Y4AsO4Cl [P2/m], +1% uniaxial strain along [010]
functional: PW91
calculated Eg: 1.03 eV

Mg2SiO4 [Fd-3m], +1% uniaxial strain along [001]
functional: HSE06@PBE
calculated Eg: 6.88 eV
experiment: unstrained Mg2SiO4 (forsterite, Pnma): band gap = 7.8 eV

ordered In0.5Ga0.5N [Cm], +3% uniaxial strain parallel to [100]
functional: HSE06@PBE
calculated Eg: 1.13 eV
experiment: In0.5Ga0.5N (alloy, wurtzite, P63mc): band gap = 1.75 eV (film, 295 K, optical absorption)

AlBPSb [R3m]
functional: HSE06@PBE
calculated Eg: 1.33 eV

ordered Ga0.5Al0.5N [Cm], -2% (100) biaxial strain
functional: PBEsol
calculated Eg: 3.03 eV

KNbSe3 [R3m]
functional: GW (G0W0@LDA)
calculated Eg: 0.76 eV

BiClO, two-dimensional structure
functional: PBEsol
calculated Eg: 2.72 eV

Sb2B3N5 [R3m]
functional: r2SCAN
calculated Eg: 0.00 eV

SeTeW, two-dimensional structure, +2% in-plane biaxial strain
functional: MS2
calculated Eg: 1.27 eV

O3SrTi [R3m]
functional: rev-vdW-DF2
calculated Eg: 2.00 eV
experiment: O3SrTi (Pm-3m): band gap = 3.2 eV (298 K)

BaO6SrTi2 [Cm]
functional: HSE03
calculated Eg: 3.25 eV
experiment: Ba0.5Sr0.5TiO3 (alloy, Pm-3m): optical gap = 3.96 eV (film)

beta-N4Si3, -1% (0001) biaxial strain
functional: PBE
calculated Eg: 4.14 eV
experiment: unstrained N4Si3 (amorphous): band gap = 5.0 eV (298 K)

HfO7SiY2 [Cm], uniaxial ε_[001] = +1%, ε⊥ = 0
functional: PBE
calculated Eg: 4.90 eV

ordered AlP0.25Sb0.75 [Pmm2], +1% (001) biaxial strain
functional: r2SCAN
calculated Eg: 0.92 eV

PtS4Zr [P2/m]
functional: GW (G0W0@PBE)
calculated Eg: 1.23 eV

BiVO4 [P4/nbm], +1.6% uniaxial strain along [100]
functional: B3LYP
calculated Eg: 2.65 eV